Simulation summary

| crystal | symmetry | system | theory | result | expt. |
|---|---|---|---|---|---|
| AgAuTe | Cmcm | -3% uniaxial strain along [001] | DFT (PBE) | strain energy 1.711 meV atom⁻¹; applied uniaxial stress (σ > 0 for tension) -0.737 GPa | - |
| Mn3Ta3Sb2 | Pmm2 | ε_biax = +2.4% in the (010) plane | DFT (PBE) | average volume per atom 17.2 Å³/atom | - |
| MoSi4C5 | P3m1 | uniaxially strained by +2.4% along [11-20] | PET-OMAD-S (machine-learned potential) | strain energy 6.456 meV atom⁻¹; applied uniaxial stress (σ > 0 for tension) 7.756 GPa | - |
| monoclinic zirconium dioxide | - | - | GW (G0W0@PBE) | calculated direct band gap 5.168 eV | smallest direct gap 5.3 eV (monoclinic, electron energy loss spectroscopy) |
| HfTiGe2 | R-3m | - | DFT (r2SCAN) | average volume per atom 18.6 Å³/atom | - |
| WMo3Ni4 | P-6m2 | - | MACE-MPA-0 (machine-learned potential) | G_H 43.07 GPa; VRH Young's modulus 122.7 GPa; C11 336.2 GPa; C12 296.6 GPa; C13 194.6 GPa; C33 409.2 GPa | - |
| MnP-type SnPd | - | ε_biax = -1% in the (100) plane | PET-OMat-S (machine-learned potential) | strain energy 0.709 meV atom⁻¹; avg. in-plane stress (+ = tension) -0.588 GPa | - |
| Mn2LaBaSb4 | I4mm | - | DFT (PBE) | magnetization M 0.00 μB/atom | - |